With AM05, we obtain for lithium monosilicide (space group Immm) a volume per atom of 18.6 Å^3/atom. Measurements on LiSi (I41/a) find a volume of 15.70 Å³/atom (293 K, diffraction).
Calculations on AlCoCuTi (space group P4mm) (+1% uniaxial deformation along [100]) with PBEsol yield a unit-cell parameter c of 6.399 Å, a theoretical density of 6.453 g/cm³, a mean nearest-neighbour distance of 2.497 Å, a minimum distance from Cu to its nearest neighbors of 2.530 Å, a longest Cu–neighbour distance in the first coordination sphere of 3.030 Å and an average Poisson strain of -0.339 %.
Calculations on LiAgH2O2 (space group Pma2) (at 6 GPa) with r2SCAN+D3(BJ) yield a hole eff. mass (directional harmonic avg.) of 1.377 m0.
Calculations on MoSe<sub>8</sub>TaTi<sub>2</sub> (space group Pmm2) (+2.4% biaxial (010) strain at constant perpendicular cell length) with rev-vdW-DF2 yield a density of states N(E) averaged over approximately E<sub>F</sub> ± 0.4 eV of 0.565 states/eV per atom, a strain energy per atom of 13.23 meV per atom and an average in-plane normal stress (+ tensile, − compressive) of 4.034 GPa.
Calculations on CuK<sub>5</sub>Sb<sub>2</sub> (space group R-3m) (biaxially strained by -2.4% in the (0001) plane) with LDA (remark: doubtful) yield a hole eff. mass (directional harmonic avg.) of 2.438 m0.
Calculations on Mg2SnO4 (space group Pbam) with PBE yield a softest optical mode frequency at q = 0 (negative if unstable) of 93.37 cm-1, an average ε<sub>∞</sub> of 3.597 and a direction-averaged n(0) of 1.897.
Calculations on Nb8CN7 (space group C2/m) (+0.5% uniaxial strain along [100]) with r2SCAN yield a unit-cell parameter a of 10.39 Å, a lattice parameter b of 5.962 Å, a unit-cell parameter c of 7.596 Å, a theoretical density of 8.253 g/cm³, a mean nearest-neighbour distance of 2.205 Å and a minimum distance from Nb to its nearest neighbors of 2.201 Å.
Calculations on BaPbAl4Te8 (space group P422) with vdW-DF-cx yield a theoretical smallest valence-to-conduction band gap at the same k-point of 1.803 eV.
With PBE, we obtain for ordered Sn<sub>0.1</sub>Si<sub>0.4</sub>Ge<sub>0.5</sub> (space group Cm) (biaxially strained by +1.2% in the (010) plane) a strain energy per atom of 3.157 meV per atom and an average in-plane normal stress (+ tensile, − compressive) of 1.820 GPa.
With PBEsol, we obtain for zinc germanium nitride (space group P3m1) (biaxially strained by +0.75% in the (0001) plane) (remark: without LO-TO splitting) a highest optical phonon frequency at Γ of 761 cm-1. Measurements on unstrained ZnGeN2 (Pna21) find a highest zone-centre phonon of 785.9 cm⁻¹ (single crystal, polarized micro-Raman).
With PET-OMat-S (machine-learned potential), we obtain for ordered NiGe<sub>0.375</sub>Si<sub>0.625</sub> (space group Pm) (biaxially strained by -1.5% in the (001) plane) a volume per atom of 12.5 Å^3/atom.
With AM05, we obtain for Al<sub>9</sub>Co<sub>2</sub> (space group P2<sub>1</sub>/c) a density of states N(E) averaged over approximately E<sub>F</sub> ± 0.4 eV of 0.277 states/eV per atom.
Calculations on wurtzite zinc selenide with r2SCAN yield a ΔE<sub>f</sub> of -0.84 eV atom⁻¹. When ZnSe (α, F-43m) is measured, the formation enthalpy is -157.8 kJ/mol (298.15 K, second-law evaluation, uncertainty 13, torsion-effusion vapour pressure).
Calculations on AsBrCaMg (space group Pmm2) (under 3 GPa) with PBE yield a theoretical density of 3.796 g/cm³, a mean nearest-neighbour distance of 2.732 Å, a minimum distance from Ca to its nearest neighbors of 2.732 Å, a longest Ca–neighbour distance in the first coordination sphere of 2.963 Å and a relative volume variation of -28.47 %.
With PBE, we obtain for ordered W<sub>0.25</sub>Mo<sub>0.75</sub>STe (space group Pm) (remark: doubtful: it includes the strain energy of another functional's geometry) a ΔE<sub>f</sub> of -0.49 eV atom⁻¹.
With PBEsol, we obtain for LaScO3 (space group R-3c) (at 6 GPa) a hole eff. mass (directional harmonic avg.) of 0.809 m0.